1. RbNiC2N2Br (No. 139): DFT (r2SCAN) calculated widest DOS gap near the Fermi level E_F 1.538 eV, calculated energy of the lowest unoccupied state relative to the highest occupied state 1.538 eV
2. Al5As2Sb3 (No. 8), P_As (site 1 of 2), 1 in every 6 substituted: DD-PBE0 calculated widest DOS gap near the Fermi level E_F 1.496 eV, calculated energy of the lowest unoccupied state relative to the highest occupied state 1.496 eV
3. Sn4GeSi3 (No. 38): hybrid DFT (HSE06) calculated widest DOS gap near the Fermi level E_F 0.532 eV, calculated energy of the lowest unoccupied state relative to the highest occupied state 0.532 eV
4. Zn4Se3Te (No. 25), I_Te, 1 in every 4 substituted: rVV10 calculated widest DOS gap near the Fermi level E_F 0.727 eV, calculated energy of the lowest unoccupied state relative to the highest occupied state 0.000 eV
5. Bi2SO6 (C2/c), V substituting for S, 1 in 4: hybrid DFT (HSE06) calculated widest DOS gap near the Fermi level E_F 3.543 eV, calculated energy of the lowest unoccupied state relative to the highest occupied state 0.000 eV
6. CdHg4Zn3Te8 (No. 35), Cu_Zn (site 2 of 2), 1 in every 6 substituted: DFT (r2SCAN) calculated widest DOS gap near the Fermi level E_F 0.378 eV, calculated energy of the lowest unoccupied state relative to the highest occupied state 0.000 eV
7. In4Al3Sb7 (Cm): AM05 calculated widest DOS gap near the Fermi level E_F 0.295 eV, calculated energy of the lowest unoccupied state relative to the highest occupied state 0.295 eV
8. AgCN4H4 (No. 2), Hg_Ag, 1 in every 4 substituted: DFT-PBEsol calculated widest DOS gap near the Fermi level E_F 1.767 eV, calculated energy of the lowest unoccupied state relative to the highest occupied state 0.000 eV
9. K2SnSe3 (No. 2), Sn_i^{×}, 36-atom simulation cell: N12-SX calculated widest DOS gap near the Fermi level E_F 1.976 eV, calculated energy of the lowest unoccupied state relative to the highest occupied state 1.976 eV
10. Al5AsSb4 (No. 82): hybrid DFT (HSE06) calculated widest DOS gap near the Fermi level E_F 1.850 eV, calculated energy of the lowest unoccupied state relative to the highest occupied state 1.850 eV
11. ilmenite-type ZnGeO3 (No. 148), Co_Zn, 1 in every 8 substituted: evGW@r2SCAN calculated widest DOS gap near the Fermi level E_F 3.793 eV, calculated energy of the lowest unoccupied state relative to the highest occupied state 3.793 eV
12. Li10N3Br (No. 187), v_Li^{×} (12-fold site), 28-atom simulation cell: sX-LDA (remark: doubtful) calculated widest DOS gap near the Fermi level E_F 0.239 eV
13. BiInO3 (No. 62), Tl_In, 1 in every 8 substituted: hybrid DFT (HSE06) calculated widest DOS gap near the Fermi level E_F 3.199 eV, calculated energy of the lowest unoccupied state relative to the highest occupied state 3.199 eV
14. CrSeI (No. 11): r2SCAN+SOC calculated widest DOS gap near the Fermi level E_F 0.766 eV, calculated energy of the lowest unoccupied state relative to the highest occupied state 0.766 eV
15. Ag2BiO3 (No. 34), Br_O (site 1 of 3), 1 in every 12 substituted: DFT (r2SCAN) calculated widest DOS gap near the Fermi level E_F 0.918 eV, calculated energy of the lowest unoccupied state relative to the highest occupied state 0.268 eV; vs experimental value: Ag2BiO3 (Pnn2): optical gap = 1.25 eV (roughly, at an unstated temperature, by spectroscopic ellipsometry, on a polycrystal)
16. delafossite ScCuO2 (No. 166), La_Sc, 1 in every 13 substituted: hybrid DFT (HSE06) calculated widest DOS gap near the Fermi level E_F 3.589 eV, calculated energy of the lowest unoccupied state relative to the highest occupied state 3.589 eV; vs experimental value: undoped ScCuO2 (3-layer polytype, R-3m): optical gap = 3.88 eV (powder, UV-vis absorption spectra)